With revTPSS, we obtain for orthorhombic tetraindium triselenide (Pnnm) a calculated smallest direct band-gap energy Eg,dir of 0.15 eV. In experiments on it, the band gap is 0.65 eV (approximate).
Calculations on chalcostibite CuSbS2 (Pnma) with r2SCAN meta-GGA yield a calculated smallest direct band-gap energy Eg,dir of 0.99 eV. Experimentally, CuSbS2 (Pnma) has a smallest direct gap of 1.41 eV (orthorhombic chalcostibite, powder, UV-VIS-NIR diffuse reflectance).
With PBE0, we obtain for cubic titanium(IV) bromide (Pa-3) a calculated smallest direct band-gap energy Eg,dir of 4.90 eV.
Calculations on rock-salt LiBr (Fm-3m) (on the r2SCAN structure) with r²SCAN with spin-orbit coupling yield a calculated smallest direct band-gap energy Eg,dir of 5.70 eV. When LiBr (Fm-3m) is measured, the band gap is 7.95 eV (NaCl structure).
With HSE06, corrected for spin-orbit coupling, we obtain for orthorhombic BaHgSe2 (Pmc2_1) a calculated smallest direct band-gap energy Eg,dir of 1.57 eV. Experiment gives it a band gap of 1.56 eV (optical diffuse reflectance spectroscopy).
Calculations on monoclinic Re4Si7 (Cm) with r²SCANh yield a calculated smallest direct band-gap energy Eg,dir of 0.60 eV. When ReSi1.75 (alloy, triclinic, P1) is measured, the smallest direct gap is 0.36 eV (298 K, optical measurements).
With HSE06, corrected for spin-orbit coupling, we obtain for NaYTe4O10 (P42/nbc) a calculated smallest direct band-gap energy Eg,dir of 4.51 eV.
Calculations on pyrochlore neodymium zirconium oxide with HSE06 hybrid DFT (remark: 4f levels left out) yield a calculated smallest direct band-gap energy Eg,dir of 5.24 eV.
With r²SCAN+D3, we obtain for CdCl2-type cobaltous chloride (R-3m) (remark: D3 may have made this false) a calculated smallest direct band-gap energy Eg,dir of 1.61 eV. As measured, CoCl2 (R-3m) has an optical gap of 3.35 eV (single crystal, charge-transfer absorption edge).
With PBE+D3, we obtain for NiTa2O6 (P42/mnm) a calculated smallest direct band-gap energy Eg,dir of 1.50 eV.
With B3LYP, we obtain for Li2MoO4 (R-3) a calculated smallest direct band-gap energy Eg,dir of 6.35 eV.
Calculations on CaAl4O7 (C2/c) with HSEsol yield a calculated smallest direct band-gap energy Eg,dir of 5.86 eV.
With evGW0, we obtain for monoclinic Bi2Hg3S2Cl8 (C2/m) (r2SCAN+rVV10 optimized structure) a calculated smallest direct band-gap energy Eg,dir of 4.95 eV. In the lab, Bi2Hg3S2Cl8 (C2/m) shows a band gap of 3.26 eV (optical measurement).
Calculations on diamond-cubic germanium (r²SCAN-relaxed geometry) with HISS yield a calculated smallest direct band-gap energy Eg,dir of 1.12 eV.
Calculations on orthorhombic silicon(IV) sulfide (Ibam) with HSE06+D3 yield a calculated smallest direct band-gap energy Eg,dir of 4.24 eV.
With r²SCANh, we obtain for monoclinic aluminium triiodide (P2_1/c) a calculated smallest direct band-gap energy Eg,dir of 4.28 eV.